PBEsol predicts that Nb7Mo (Pm-3) has a volume of 17.5 Å³ per atom.
PBE gives ZnSiAs2 (R3m) a volume of 22.5 Å³ per atom.
LDA predicts that Pb2ZrTiO6 (I4/m) (+3% biaxial strain in the (001) plane) has a volume of 13.1 Å³ per atom.
PBEsol gives Sr3HfTi2O9 (P4/mmm) (+0.5% biaxial strain in the (100) plane) a volume of 12.6 Å³ per atom.
PBEsol+D3(BJ) gives trigonal Se (+0.8% biaxial strain in the (10-10) plane) a volume of 22.4 Å³ per atom. Experiment gives unstrained Se (P3121) a volume of 27.26 Å³/atom (diffraction).
PBE gives TiAg3Al8 (C222) a volume of 18.4 Å³ per atom.
PET-OMat-S+D3(BJ) (machine-learned potential) gives PbZnTe2 (P3m1) a volume of 35.6 Å³ per atom.
PBE gives Pt2Si3 (P63/mmc) a volume of 16.2 Å³ per atom.
PBEsol predicts that HfSiO4 (P-42_1m) (at 10 GPa) has a volume of 9.8 Å³ per atom. In the lab, HfSiO4 (I41/amd) at ambient pressure shows a volume of 10.73 Å³/atom (diffraction).
PBE+D3(BJ) gives ReTe2 (Pnma) a volume of 24.2 Å³ per atom.
PBE gives Hf2TiSiO8 (Cmm2) a volume of 11.0 Å³ per atom.
rev-vdW-DF2 predicts that Al3B5As8 (Pm) (at 4 GPa) has a volume of 16.0 Å³ per atom.
PBE gives rock-salt TaC (Fm-3m) a volume of 11.2 Å³ per atom. As measured, it has a volume of 11.04 Å³/atom (diffraction).
MEAM (force field) predicts that Fe2CoNi (Pmma) (+1% biaxial strain in the (010) plane) has a volume of 11.6 Å³ per atom.
PBEsol gives NiAs-type PtSb (P63/mmc) a volume of 20.6 Å³ per atom. As measured, it has a volume of 20.10 Å³/atom (diffraction).
PBEsol predicts that V13Co3 (P4/mmm) has a volume of 12.2 Å³ per atom.